## ClI [P2_1/c]
rVV10 results
lowest ω_opt(Γ) (< 0 if imaginary): 10.98 cm⁻¹

## Hf4InC2Se [P-6m2]
PBEsol+SOC results
N(E) within ~0.2 eV of E_F: 0.186 states/eV per atom

## CuGaC4N4 [P-43m], -0.75% uniaxial strain along [111]
DFT (r2SCAN) results
strain energy per atom: 0.055 meV/atom
tension-positive uniaxial stress: -0.118 GPa

## Ge3Sn3Se2Te4 [C2/m]
PET-MAD-S 1.6 (machine-learned potential) results
formation energy: -0.18 eV per atom

## MgCd3S2Se2 [R3m], -1% biaxial strain in the (0001) plane
hybrid DFT (HSE06) results
volume: 20.7 Å^3/atom

## HfZrRe4 [F-43m]
DFT (PBEsol) results
Drude plasma energy ħω_p averaged over directions: 5.501 eV
orientationally averaged ρλ figure of merit: 7.151 10⁻¹⁶ Ω m²
Poisson's ratio (Voigt–Reuss–Hill average): 0.395
longitudinal sound speed in the polycrystalline material: 4.631 km s⁻¹
polycrystalline transverse sound velocity: 1.933 km s⁻¹
Debye temperature derived from elastic moduli: 253.3 K

## wurtzite BP, +1.5% biaxial strain in the (11-20) plane
DFT (LDA) results
strain energy per atom: 7.154 meV/atom
half-trace of the in-plane stress tensor (compression negative): 6.679 GPa

## Fe6In5Pb [Immm]
DFT (PBEsol) results
N(E) within ~0.4 eV of E_F: 0.642 states/eV per atom
DOS spin polarization near E_F: -38.86 %
shear modulus (VRH average): 63.11 GPa
Young's modulus E in the Hill approximation: 159.9 GPa
frequency of the highest optical mode at Γ in the computed cell: 281.8 cm⁻¹
maximum spin magnetic moment on a single atom: 2.028 Bohr magnetons

## VMoWS4 [Cm]
DFT (PBEsol) results
remark: not the ground state
compression modulus: 99 GPa

## ZnAgIn [P4/nmm]
DFT (PBEsol) results
lowest ω_opt(Γ) (< 0 if imaginary): 45.87 cm⁻¹

## TaAuAg [P4/nmm]
DFT (PBEsol) results
a: 2.847 Å
c-axis lattice parameter: 12.58 Å
density: 15.82 g/cc
avg. NN distance r_NN: 2.847 Å

## MgAsSe3 [R-3]
r2SCAN+D3(BJ) results
remark: doubtful
hole effective mass m_h* harmonically averaged over directions: 0.895 mₑ

## YPd3Ga4 [P4/mmm]
DFT (PBEsol) results
N(E) within ~0.2 eV of E_F: 0.472 states/eV per atom

## La2Ag2SiAl [P3m1]
DFT (r2SCAN) results
formation energy: -0.48 eV per atom

## C6N4 [P21/c]
rVV10 results
remark: without LO-TO splitting
maximum zone-center phonon frequency (no LO-TO splitting): 2253 cm⁻¹

## SnZn4SSe4 [R3m]
hybrid DFT (HSE06) results
volume: 24.7 Å^3/atom

## HfNiBi [F-43m]
WC results
N(E) within ~0.2 eV of E_F: 0.605 states/eV per atom
average Fermi velocity: 4.830 10⁵ m/s

## Cu2HgSnSTe3 [Cm], at 1.5 GPa
SG4 results
volume: 26.3 Å^3/atom

## HfMo2VC4 [P4/mmm]
DFT (r2SCAN) results
formation energy: -0.33 eV per atom

## GeSi3 [Cmcm]
DFT (PBEsol) results
remark: without LO-TO splitting
maximum zone-center phonon frequency (no LO-TO splitting): 486 cm⁻¹
lab value: Si0.75Ge0.25 (diamond-type random alloy, Fd-3m): highest zone-centre phonon = 502 cm⁻¹ (film, 300 K, Raman scattering)

## ScSI [R-3m]
r2SCAN+D3(BJ) results
formation energy: -1.95 eV per atom

## SrMg5Bi4 [P-3m1]
DFT (r2SCAN) results
Debye temperature derived from elastic moduli: 189.1 K

## GaAl2N3 [P-3m1], +1.2% shear strain between [0001] and [1-100]
GLLB-SC results
computed electronic band gap: 4.88 eV
lab value: GaAl2N3 (alloy, P63mc): band gap = 4.87 eV (film, optical transmittance and reflectance)

## MgLaAgAu [R3m]
hybrid DFT (HSE06) results
computed electronic band gap: 0.00 eV

## Cu2O [Pn-3m]
DFT (r2SCAN) results
remark: without LO-TO splitting
maximum zone-center phonon frequency (no LO-TO splitting): 646 cm⁻¹
lab value: highest zone-centre phonon = 605 cm⁻¹ (cuprite, single crystal, infrared reflectance with Kramers-Kronig transformation)

## β-NaN3
QSGW results
computed electronic band gap: 8.43 eV

## Y6Pd2LiAg3 [I4mm]
HISS results
volume: 23.5 Å^3/atom

## Sc2RuPt [P4/mmm], +1% biaxial strain in the (100) plane
SOGGA results
lowest ω_opt(Γ) (< 0 if imaginary): 126.6 cm⁻¹

## Hf2PtSe3STe2 [Cm], +3% biaxial strain in the (001) plane
rVV10 results
remark: without LO-TO splitting
maximum zone-center phonon frequency (no LO-TO splitting): 329 cm⁻¹

## RhPdZnAl [P4mm], +1.5% uniaxial strain along [110]
MS2 results
N(E) within ~0.2 eV of E_F: 0.275 states/eV per atom
average Fermi velocity: 6.278 10⁵ m/s

## Sr4CdAg3In4 [Pm]
DFT (PBEsol) results
N(E) within ~0.4 eV of E_F: 0.515 states/eV per atom
shear modulus (VRH average): 20.91 GPa
Young's modulus E in the Hill approximation: 54.30 GPa
frequency of the highest optical mode at Γ in the computed cell: 150.7 cm⁻¹
ΔE_mix vs. Imm2 SrAgIn and Imm2 SrCdIn: -3.472 meV/atom
Poisson's ratio (Voigt–Reuss–Hill average): 0.298

## YTiS [P4/nmm]
PBEsol+DMFT results
maximum long-time d-shell magnetic moment in the paramagnetic phase: 0.563 Bohr magnetons
largest equal-time local magnetic moment of any d shell: 1.711 Bohr magnetons
mass enhancement factor: 1.637